Calculated properties

RPBE run on CuO [P42/mmc] finished: volume = 12 Å³ per atom; vs experimental value: CuO (C2/c): volume 9.85 Å³/atom (diffraction)
DFT (PBE) run on hexagonal CuS, neutral vacancy on the copper sublattice (4-fold site), 36-atom cell finished: mean outward shift of the defect site's first shell of neighbours = 0.042 Å, largest shift of a host atom = 0.129 Å
r²SCAN+rVV10 run on CdTeMoO6 [P-421m] finished: formation energy = -1.7 eV per atom
DFT (PBE) run on wurtzite CuCl finished: volume = 20 Å³ per atom; vs experimental value: volume 21.25 Å³/atom (diffraction)